First-principles data

formula & symmetry & system & theory & remark & result & measured \\
\hline
Ti$_7$NiSi$_8$ & No. 8 & +1.6% biaxial strain in the (100) plane & SCAN & - & theoretical energy gap 0.00 eV & - \\
ordered Ge$_{0.5}$Si$_{2.5}$N$_4$ & No. 6 & -2.4% biaxial strain in the (010) plane & HSE06@PBE & - & theoretical direct gap E$_g$,dir 5.647 eV & - \\
ScYGaN$_3$ & No. 156 & - & DFT-PBE & - & volume per atom 12.1 A^3/atom & - \\
ZrSe$_2$ & - & 2D form & MACE-MPA-0 (machine-learned potential) & without LO-TO splitting & maximum zone-center phonon frequency (no LO-TO splitting) 236 cm^-1 & - \\
BiCrO3 & R32 & - & DFT-r2SCAN & - & net magnetic moment μ 0.60 μB/atom & BiCrO3 (C2/c): saturation moment per atom = 0.01 μB (in a saturating field, approximate weak net moment of antiferromagnet, below 120 K) \\
ScGa$_2$AlO$_6$ & No. 146 & - & DFT-HSE06 & - & theoretical direct gap E$_g$,dir 5.629 eV & - \\
alpha-quartz SiO2 & P3221 & - & HSE03 & - & theoretical direct gap E$_g$,dir 7.740 eV & SiO2 (P42/mnm): optical gap = 8.75 eV (single crystal, 290 K, optical absorption threshold) \\
AlTaO4 & C2/m & -0.75% uniaxial strain along [010] & DFT-PBEsol & - & directional harmonic mean hole mass ⟨1/m$_h$*⟩⁻¹ 2.606 m_e; strain energy per atom 0.688 meV per atom; σ (uniaxial, tension positive) -2.246 GPa & - \\